Calculations on wurtzite ZnO in P63mc with PET-MAD-S 1.6 (machine-learned potential) yield a V/N of 11.8 Å3/atom. As measured, ZnO (P63mc) has a volume of 11.90 Å³/atom (298 K, diffraction).
Calculations on tetragonal Mn2PtGe in P4/mmm, tetragonal (-3.6% uniaxial strain along [100]) with SevenNet-0 (machine-learned potential) yield a V/N of 14.6 Å3/atom.
With Stillinger-Weber (force field), we obtain for Zn4TeSe3 in Cm a V/N of 31.7 Å3/atom.
Calculations on orthorhombic Ti4Bi2Sb5As in Amm2, orthorhombic with PET-OMat-S (machine-learned potential) yield a V/N of 22.1 Å3/atom.
Calculations on tetragonal HfZn in P4/nmm, tetragonal with HSE yield a V/N of 18.6 Å3/atom.
With GGA-PBEsol, we obtain for RuCu2 in Immm a V/N of 12.2 Å3/atom.
Calculations on tetragonal Cd3SnSe4 in I-42m, tetragonal (-2% uniaxial strain along [100]) with mBEEF yield a V/N of 31.4 Å3/atom.
With SCAN, we obtain for ε-TiO a V/N of 10.3 Å3/atom. In experiments on TiO (Fm-3m), the volume is 9.11 Å³/atom (diffraction).
Calculations on tetragonal Sb4AlNAs4 in I-4, tetragonal with DFT-LDA yield a V/N of 23.4 Å3/atom.
Calculations on LaFBr2 in P63/mmc (+1.5% uniaxial strain along [11-20]) with HSE06+D3 (remark: doubtful: the cell may not be fully relaxed) yield a V/N of 27.7 Å3/atom.
With vdW-DF2, we obtain for tetragonal HfZn2Si in P4/mmm, tetragonal a V/N of 17.3 Å3/atom.
With r²SCAN, we obtain for cubic Fr2CsAgF6 in Fm-3m, cubic a V/N of 22.6 Å3/atom.